IrIn3 (P42/mnm): theory against experiment

Lattice constant c
- experiment: 7.191 Å (single crystal, single-crystal XRD)
- calculated, r²SCAN: 7.255 Å
- calculated, LDA: 7.145 Å

Lattice constant a
- experiment: 6.993 Å (single crystal, single-crystal XRD)
- calculated, LDA: 6.951 Å
- calculated, r²SCAN: 7.039 Å

Band gap
- experiment: 0 eV (metallic, no gap)
- calculated, GGA-PBE: 0.00 eV
- calculated, LDA: 0.00 eV
- calculated, r²SCAN: 0.00 eV
- calculated, r2SCAN+rVV10: 0.00 eV
- calculated, GGA-PBEsol: 0.00 eV